First-principles data

Within r²SCAN + SOC, free carriers (electrons) in Ge1 In1 Se3 (P3̄1m, trigonal) is found to have a thermopower at 300 K for a doping level of 1e+18 cm⁻³ of -248 uV/K, a thermopower at 300 K for a doping level of 1e+19 cm⁻³ of -90 uV/K and a thermopower at 300 K for a doping level of 1e+20 cm⁻³ of -24 uV/K.
In experiments on ZrAs2 (Pnma), the volume is 18.87 Å³/atom (diffraction). ZrAs₂ (zirconium diarsenide) (Pnma, orthorhombic) was studied in r2SCAN, where its atomic volume equals 19.2 Å3/atom.